Simulation summary

Crystal, Space group, Case, Functional, Result, experiment
MoO3, Pnna, -, r²SCAN, lattice constant a 5.622 angstrom; b lattice parameter 7.157 angstrom; unit-cell parameter c 5.456 angstrom; crystallographic density Dx 4.355 g/cm³; mean nearest-neighbour distance 1.767 angstrom, "MoO3 (molybdite, orthorhombic, Pnma): density = 4.692 g/cm³ (294 K)"
Pt3Ta, Pm-3m, -, r²SCAN, lattice constant a 3.971 angstrom; crystallographic density Dx 20.32 g/cm³; mean nearest-neighbour distance 2.808 angstrom, -
CrCu2S4, I-42m, under 2 GPa pressure, r²SCAN+rVV10, lattice constant a 5.175 angstrom; unit-cell parameter c 9.560 angstrom; crystallographic density Dx 3.986 g/cm³; mean nearest-neighbour distance 2.154 angstrom; shortest center-to-vertex distance in the S coordination polyhedron 2.121 angstrom; longest S bond length in the first coordination shell 2.237 angstrom, -
MgV2O5, Cmcm, -, r²SCAN, lattice constant a 3.665 angstrom; b lattice parameter 10.01 angstrom; unit-cell parameter c 11.00 angstrom; crystallographic density Dx 3.394 g/cm³; mean nearest-neighbour distance 1.799 angstrom, "a = 3.692 Å (X-ray diffraction, on the paper's own axes)"